r²SCAN gives zinc-blende Si0.5Ge0.5 [F-43m, cubic] (external pressure of 4.5 GPa) a lattice parameter a of 5.456 Å, a crystallographic density Dx of 4.119 g/cm^3, a nearest-neighbor distance averaged over all atoms of 2.363 Å, a minimum first-shell coordination distance d_min of Ge of 2.363 Å, a longest Ge bond length in the first coordination shell of 2.363 Å and a relative volume change of -4.660 %. r²SCAN gives Au3Ni [I4/mmm, tetragonal] a lattice parameter a of 4.008 Å, a c of 7.867 Å, a crystallographic density Dx of 17.07 g/cm^3 and a nearest-neighbor distance averaged over all atoms of 2.808 Å. r2SCAN+D3(BJ) gives 2H-NbS2 (biaxially strained by -2.4% in the (0001) plane) a lattice parameter a of 3.253 Å, a c of 12.04 Å, a crystallographic density Dx of 4.726 g/cm^3, a nearest-neighbor distance averaged over all atoms of 2.453 Å, a minimum first-shell coordination distance d_min of Nb of 2.453 Å and a longest Nb bond length in the first coordination shell of 2.453 Å. In the lab, unstrained NbS2 (2H, P63/mmc) shows a = 3.31 Å. In the lab, unstrained NbS2 (hexagonal, P63/mmc) shows a density of 4.41 g/cm³. r²SCAN gives Ga2AlPAs2 [I-4m2] (+0.8% biaxial strain in the (001) plane) a lattice parameter a of 3.991 Å, a c of 16.66 Å, a crystallographic density Dx of 4.345 g/cm^3, a nearest-neighbor distance averaged over all atoms of 2.421 Å, a minimum first-shell coordination distance d_min of As of 2.448 Å and a longest As bond length in the first coordination shell of 2.452 Å. r²SCAN gives AlRu3Ti2 [P4/mmm, tetragonal] (biaxially strained by +2.4% in the (001) plane) a lattice parameter a of 3.121 Å, a c of 8.938 Å, a crystallographic density Dx of 8.126 g/cm^3, a nearest-neighbor distance averaged over all atoms of 2.653 Å, a minimum first-shell coordination distance d_min of Al of 2.653 Å and a longest Al bond length in the first coordination shell of 2.653 Å. r²SCAN predicts that In4Sb3Se [I-42m, tetragonal] has a lattice parameter a of 6.569 Å, a c of 13.01 Å, a crystallographic density Dx of 5.344 g/cm^3, a nearest-neighbor distance averaged over all atoms of 2.811 Å and a mean separation ⟨d⟩ between antimony and its 4 closest neighbors of 2.852 Å. r²SCAN predicts that Cl6InSeTl [I-4, tetragonal] (under uniaxial strain of -0.8% in the [001] direction) has a lattice parameter a of 7.030 Å, a c of 9.835 Å, a crystallographic density Dx of 4.174 g/cm^3, a nearest-neighbor distance averaged over all atoms of 2.651 Å, a minimum first-shell coordination distance d_min of Tl of 3.486 Å and a longest Tl bond length in the first coordination shell of 3.515 Å. r2SCAN+D3(BJ) predicts that γ-InSe has a lattice parameter a of 4.023 Å, a c of 25.31 Å, a crystallographic density Dx of 5.442 g/cm^3 and a nearest-neighbor distance averaged over all atoms of 2.645 Å. In the lab, it shows a = 4 Å (rhombohedral, X-ray diffraction) and a density of 5.59 g/cm³ (rhombohedral). r²SCAN predicts that AlB4Sb5 [R3m, rhombohedral] has a lattice parameter a of 3.815 Å, a c of 47.86 Å, a crystallographic density Dx of 5.608 g/cm^3 and a nearest-neighbor distance averaged over all atoms of 2.308 Å. r²SCAN gives Ag2CO3 [P21/m, monoclinic] a lattice parameter a of 3.180 Å, a lattice constant b of 9.644 Å, a c of 4.904 Å, a crystallographic density Dx of 6.101 g/cm^3, a nearest-neighbor distance averaged over all atoms of 1.597 Å and a β angle of the conventional unit cell of 93.63 degrees. In experiments on Ag2CO3 (P21/m), a = 4.852, b = 9.553, c = 3.255 Å (diffraction structure refinement, on the paper's own axes) and the density is 6.077 g/cm³ (given as specific gravity). r²SCAN gives Mg2V2O7 [C2/m] (-1.5% biaxial strain in the (100) plane) a lattice parameter a of 6.489 Å, a lattice constant b of 8.481 Å, a c of 4.866 Å, a crystallographic density Dx of 3.331 g/cm^3, a nearest-neighbor distance averaged over all atoms of 1.767 Å and a minimum first-shell coordination distance d_min of Mg of 2.050 Å. When unstrained Mg2V2O7 (triclinic, P-1) is measured, the density is 3.1 g/cm³ (observed density). r²SCAN predicts that CdS5SeZn5 [P3m1, trigonal] has a lattice parameter a of 3.890 Å, a c of 19.23 Å, a crystallographic density Dx of 4.472 g/cm^3 and a nearest-neighbor distance averaged over all atoms of 2.356 Å. r²SCAN predicts that Cl3InK [R3, rhombohedral] (biaxially strained by +1% in the (0001) plane) has a lattice parameter a of 7.648 Å, a c of 18.81 Å, a crystallographic density Dx of 2.721 g/cm^3, a nearest-neighbor distance averaged over all atoms of 2.713 Å, a minimum first-shell coordination distance d_min of Cl of 2.526 Å and a longest Cl bond length in the first coordination shell of 2.566 Å. r²SCAN gives AgSe4Sr2Y [P2/m, monoclinic] (external pressure of 4 GPa) a lattice parameter a of 7.183 Å, a lattice constant b of 4.190 Å, a c of 7.240 Å, a crystallographic density Dx of 5.574 g/cm^3, a nearest-neighbor distance averaged over all atoms of 2.892 Å and a minimum first-shell coordination distance d_min of Y of 2.839 Å. r²SCAN predicts that ordered Ti2CS0.5Se0.5 [P-6m2, hexagonal] has a lattice parameter a of 3.233 Å, a c of 11.43 Å, a crystallographic density Dx of 5.240 g/cm^3 and a nearest-neighbor distance averaged over all atoms of 2.265 Å. PBEsol gives ordered AuGaS0.5Se1.5 [C2, monoclinic] a lattice parameter a of 12.21 Å, a lattice constant b of 5.842 Å, a c of 5.775 Å, a crystallographic density Dx of 7.303 g/cm^3, a nearest-neighbor distance averaged over all atoms of 2.387 Å and a β angle of the conventional unit cell of 117.6 degrees. r²SCAN predicts that ordered Cs0.5Rb0.5InO [Cm, monoclinic] has a lattice parameter a of 14.14 Å, a lattice constant b of 3.592 Å, a c of 6.564 Å, a crystallographic density Dx of 4.978 g/cm^3, a nearest-neighbor distance averaged over all atoms of 2.464 Å and a β angle of the conventional unit cell of 106.2 degrees. r²SCAN gives HLaO [F-43m, cubic] a lattice parameter a of 5.673 Å, a crystallographic density Dx of 5.672 g/cm^3, a nearest-neighbor distance averaged over all atoms of 2.457 Å and a mean separation ⟨d⟩ between lanthanum and its 8 closest neighbors of 2.457 Å. HSE06 predicts that ordered Cd0.75Zn0.25S0.75Te0.25 [Pm, monoclinic] has a lattice parameter a of 6.845 Å, a lattice constant b of 4.223 Å, a c of 7.269 Å, a crystallographic density Dx of 4.951 g/cm^3, a nearest-neighbor distance averaged over all atoms of 2.488 Å and a β angle of the conventional unit cell of 90.54 degrees. r²SCAN gives BaBeCaSb2 [Cmc21, orthorhombic] (biaxially strained by +0.8% in the (100) plane) a lattice parameter a of 4.533 Å, a lattice constant b of 18.12 Å, a c of 7.417 Å, a crystallographic density Dx of 4.687 g/cm^3, a nearest-neighbor distance averaged over all atoms of 2.922 Å and a minimum first-shell coordination distance d_min of Sb of 2.654 Å. PBEsol predicts that SnGe3S2Se2 [R3m] (at 3 GPa) has a lattice parameter a of 3.856 Å, a c of 38.33 Å, a crystallographic density Dx of 5.638 g/cm^3, a nearest-neighbor distance averaged over all atoms of 2.668 Å, a minimum first-shell coordination distance d_min of Sn of 2.735 Å and a longest Sn bond length in the first coordination shell of 2.735 Å. r²SCAN gives Bi2Pd [Fm-3m, cubic] a lattice parameter a of 6.811 Å, a crystallographic density Dx of 11.02 g/cm^3 and a nearest-neighbor distance averaged over all atoms of 2.949 Å. Experimentally, Bi2Pd (froodite, C2/m) has a density of 11.5 g/cm³ (synthetic, measured). HSE06 gives Be3MgSeTe3 [R3m] (-1.6% uniaxial strain along [0001]) a lattice parameter a of 4.027 Å, a c of 39.73 Å, a crystallographic density Dx of 4.581 g/cm^3, a nearest-neighbor distance averaged over all atoms of 2.390 Å, a minimum first-shell coordination distance d_min of Mg of 2.657 Å and a longest Mg bond length in the first coordination shell of 2.753 Å. HSE06 predicts that ordered Sn0.25Ge0.5Si0.25O2 [Immm, orthorhombic] has a lattice parameter a of 5.798 Å, a lattice constant b of 6.234 Å, a c of 6.368 Å, a crystallographic density Dx of 6.060 g/cm^3 and a nearest-neighbor distance averaged over all atoms of 1.839 Å.